tetragonal Ba₂MnWO₆ [No. 139] | DFT (PBEsol) (remark: not the ground state) | maximum local spin moment: 4.199 μB; vs measured: Ba2MnWO6 (Fm-3m): ordered moment 4.5 μB (for Mn, give or take 0.1, at 2 K, by neutron diffraction, on a powder)
rhombohedral ZnRhF₆ [No. 148], (101̄0) slab, t_film = 4.3 Å | hybrid DFT (HSE06) | maximum local spin moment: 0.693 μB
NaCrSe2 [P-3m1] | DFT (LDA) | maximum local spin moment: 2.992 μB; vs measured: NaCrSe2 (R-3m): ordered moment 2.36 μB (for Cr, powder neutron diffraction)
tetragonal spinel GeCu₂O₄, zinc incorporated on the copper sublattice, 1 in every 8 substituted | DFT (r2SCAN) (remark: not the ground state) | maximum local spin moment: 0.698 μB